Computed values

With HISS, we obtain for the (11$\bar{2}$0) facet of rhombohedral ZnInPS in R3m (thickness t = 8.0 Å) an ionization potential of 6.45 eV. With r2SCAN+D3(BJ), we obtain for a neutral N vacancy (site 1 of 3) in Ga2Al4N3P3 in P3m1 (48-atom cell, from the pure elements) an E$_{form}$ of 4.43 eV. Calculations on a neutral Pt vacancy (VPt) in orthorhombic YPtSi in Pnma (simulation box of 24 atoms) with r2SCAN yield an average outward displacement of the defect's nearest neighbors of 0.029 Å and a displacement d$_{max}$ of the most displaced host atom of 0.282 Å. With HSE06, we obtain for RhNi in I41/amd an avg. Fermi velocity v$_F$ of 3.991 10⁵ m/s. With r2SCAN+SOC, we obtain for a neutral Ti vacancy (VTi) (site 2 of 5) in orthorhombic ordered Hf$_{0.5}$Ti$_{3.5}$CN in Pmm2 (simulation box of 36 atoms) a D(E) averaged from about 0.4 eV below to about 0.4 eV above E$_F$ of 0.609 states/eV per atom. Calculations on trigonal NiTcBr$_6$ in P$\bar{3}$1m with rev-vdW-DF2 yield a length of lattice vector a of 6.414 Å and a unit-cell edge length c of 5.961 Å. Calculations on orthorhombic LaYCu$_4$Si$_4$ in Cmmm with r2SCAN yield a speed of sound (shear waves, polycrystal) of 3.572 km s⁻¹ and a Debye temperature from elastic constants of 464.5 K. With HSE06, we obtain for Na incorporated on the Ni sublattice (NaNi) in tetragonal Ni$_2$B in I4/mcm (1-in-16 replacement) (remark: doubtful: it includes the strain energy of another functional's geometry) a substitutional energy of 2.59 eV. With r2SCAN, we obtain for tetragonal Ba$_2$TiSe$_4$ in I4/mmm a volume of 29.1 Å3/atom. Calculations on Zr incorporated on the Y sublattice (ZrY) in tetragonal YB$_4$ in P4/mbm (1-in-8 replacement) with HSE06 yield a substitutional energy of 0.98 eV. Calculations on orthorhombic BaYAuTe$_3$ in Cmcm with rMS-RPBEl yield an E$_f$ of -1.32 eV per atom. Calculations on the (010) facet of orthorhombic ordered In$_{0.5}$Sc$_{0.5}$N in Pmc2$_1$ (thickness t = 12.2 Å) with r2SCAN yield an ionization potential of 5.33 eV. With rev-vdW-DF2, we obtain for a neutral Si vacancy (VSi) (site 4 of 4) in monoclinic Zr$_3$NbSi$_4$C$_8$ in Pm (32 atoms per supercell, pure elements as reference) (remark: doubtful: it includes the strain energy of another functional's geometry) an E$_{form}$ of 3.69 eV. Calculations on a film with its surfaces parallel to the (10$\bar{1}$0) planes of Na$_3$Ba$_3$As$_2$Bi (~7 Å thick, indexed on the ordered crystal's axes, outermost Ba replaced by Ca) with HLE17 yield an E$_{vac}$ − E$_{CBM}$ of 2.70 eV. With revTPSS, we obtain for triclinic ordered Mg$_{0.25}$Zn$_{0.75}$Ge$_{0.5}$Si$_{0.5}$O$_3$ in P1 (remark: doubtful) a harmonic mean of the directional hole effective masses of 2.982 mₑ. Calculations on the (110) facet of tetragonal Ni$_2$CuAl$_3$ in P4/mmm (thickness t = 6.1 Å) with HSE03 yield a calculated electronic band gap of 0.00 eV. With PBEsol, we obtain for the (100) surface of InGa4As4Sb in Imm2 (4.1 Å film) a surface formation energy of 0.51 J/m2. Calculations on rhombohedral CoAgCu$_5$ in R3m with MACE-MPA-0 (machine-learned potential) yield a K$_0$ of 127 GPa. Calculations on Hg substituting for Tl in Tl3CO3F in P63/m (1 in 12) with PBEsol yield a length of lattice vector a of 7.471 Å, a unit-cell edge length c of 5.949 Å, an average nearest-neighbor distance at the 8-coordinate dopant site of 3.010 Å and a change in average atomic volume of -0.212 %. With r2SCAN+SOC, we obtain for the (10$\bar{1}$0) facet of rhombohedral Ta$_3$V$_3$Rh$_2$ in R32 (thickness t = 8.0 Å) an electron work function of 4.11 eV. With RS-DDH, we obtain for Te incorporated on the I sublattice (TeI) (site 2 of 2) in rhombohedral K$_2$ScTlI$_6$ in R3 (1-in-24 replacement) a calculated E$_{LUMO}$ − E$_{HOMO}$ of 2.267 eV, a total spin moment per cell of 1 Bohr magnetons and a maximum site-projected spin moment of 0.540 Bohr magnetons. Calculations on a neutral Ba vacancy (VBa) (site 1 of 2) in rhombohedral KBa$_2$TlI$_6$ in R3 (simulation box of 30 atoms) with r2SCAN+D3(BJ) yield a calculated max. energy gap near E$_F$ of 3.605 eV and a calculated E$_{LUMO}$ − E$_{HOMO}$ of 0.116 eV. With HSE06, we obtain for the (100) surface of Mg2Ir2Al in Immm (7.8 Å film) a D(E) averaged from about 0.2 eV below to about 0.2 eV above E$_F$ of 0.349 states/eV per atom. Calculations on a neutral native Cu interstitial (Cu$_{i}$) in monoclinic Sc$_5$Cu$_2$ in C2/c (Cu-rich limit, 28-atom supercell) with PET-OMat-S (machine-learned potential) yield an E$_{form}$ of 0.14 eV. Calculations on Si incorporated on the Se sublattice (SiSe) in wurtzite MgSe (1-in-36 replacement) with vdW-DF-C09 (remark: doubtful: it includes the strain energy of another functional's geometry) yield a substitutional energy of 5.43 eV. With HSE06, we obtain for Tl incorporated on the Pb sublattice (TlPb) (7-fold site) in monoclinic ordered Cs$_{0.5}$K$_{1.5}$MgPb in Pm (x_Tl = 12.5%) (remark: doubtful) a calculated E$_{LUMO}$ − E$_{HOMO}$ of 0.000 eV. With HSE06, we obtain for the (110) facet of orthorhombic TaSi$_2$C$_3$ in Cmc2$_1$ (thickness t = 9.8 Å) (remark: doubtful: it includes the strain energy of another functional's geometry) a surface formation energy of 2.55 J/m2. With LDA, we obtain for Pb incorporated on the Bi sublattice (PbBi) in tetragonal La$_2$BiSbTe$_2$ in P$\bar{4}$m2 (1-in-4 replacement) (remark: doubtful: it includes the strain energy of another functional's geometry) a substitutional energy of 0.52 eV. With r2SCAN+rVV10, we obtain for Cd incorporated on the Au sublattice (CdAu) in tetragonal Au$_2$Cu in I4/mmm (1-in-18 replacement) (remark: doubtful: the cells may differ in a second way, such as a distortion that only some of them made, so their differences needn't come from the stated change) a D(E) averaged from about 0.4 eV below to about 0.4 eV above E$_F$ of 0.263 states/eV per atom. With PBEsol, we obtain for thortveitite-type Lu$_2$Si$_2$O$_7$ a volume of 12.6 Å3/atom. Measurements on it find a volume of 12.51 Å³/atom (293 K, diffraction). With BLYP, we obtain for cubic VCrFeSi in F$\bar{4}$3m a net magnetic moment μ of 0.24 μB per atom. Calculations on tetragonal TiCoNiZn in I$\bar{4}$m2 with BEEF-vdW yield a D(E) averaged from about 0.4 eV below to about 0.4 eV above E$_F$ of 0.652 states/eV per atom.